At the DFT (PBEsol) level, tetragonal Co4SiGe (P4/mmm, No. 123) (remark: doubtful) shows a spin polarization ratio near the Fermi energy of -20.45 % and a largest single-site spin moment (m_max) of 0.215 μB. According to DFT-LDA, InTiAl2Sb4 (I-4) has a spin polarization ratio near the Fermi energy of 92.40 % and a largest single-site spin moment (m_max) of 1.090 μB. According to HSE06 hybrid DFT, trigonal Nb2TiCN2 (P3m1, No. 156) has a spin polarization ratio near the Fermi energy of 42.19 %, a VRH shear modulus G of 169.7 GPa, a Hill Young's modulus EH of 428.9 GPa, a C11 of 577.2 GPa, a C12 of 179.9 GPa and a C13 of 103.2 GPa. Experiment gives Nb2Cu3O8 (P-1) an ordered moment of 0.69 μB (triclinic, polar helicoidal magnetic phase, powder, for Cu, 1.6 K). According to DFT (PBEsol), triclinic Nb2Cu3O8 (P-1, No. 2) (remark: not the ground state) has a spin polarization ratio near the Fermi energy of -8.52 % and a largest single-site spin moment (m_max) of 0.541 μB. According to vdW-DF-cx, trigonal Ni2Pt7 (P-31m, No. 162) (at 5 GPa) (remark: doubtful) has a spin polarization ratio near the Fermi energy of -38.92 %. According to AM05, Mo2Co3Ag (P-6m2) (on the lattice of Mo2Co3Ni) (remark: doubtful: the cells may be in different spin or electronic states, so their differences needn't come from the stated change) has a spin polarization ratio near the Fermi energy of -4.60 % and a largest single-site spin moment (m_max) of 0.585 μB. According to r2SCAN+D3(BJ), tetragonal Cd2RuTi3 (P4/mmm, No. 123) has a spin polarization ratio near the Fermi energy of -1.45 % and a largest single-site spin moment (m_max) of 0.942 μB. According to rVV10, trigonal ReNbSeTe3 (P3m1, No. 156) has a spin polarization ratio near the Fermi energy of 5.75 %, a VRH shear modulus G of 18.56 GPa, a Hill Young's modulus EH of 48.18 GPa, a C11 of 84.27 GPa, a C12 of 48.41 GPa and a C13 of 10.68 GPa. According to DFT (PBEsol), Ni5Ag3 (Cmmm) (on the lattice of Pd5Ag3) has a spin polarization ratio near the Fermi energy of -76.67 % and a largest single-site spin moment (m_max) of 0.659 μB. According to r2SCAN meta-GGA, tetragonal Pt8Co (I4/mmm, No. 139) (at 10 GPa) has a spin polarization ratio near the Fermi energy of -17.98 % and a largest single-site spin moment (m_max) of 2.308 μB. At the MVS level, trigonal In2Cu2Co (P3m1, No. 156) (at 16 GPa) (remark: doubtful) shows a spin polarization ratio near the Fermi energy of -49.90 %. At the r2SCAN meta-GGA level, rhombohedral CuCo3W2 (R-3m, No. 166) shows a spin polarization ratio near the Fermi energy of -32.94 % and a largest single-site spin moment (m_max) of 1.938 μB.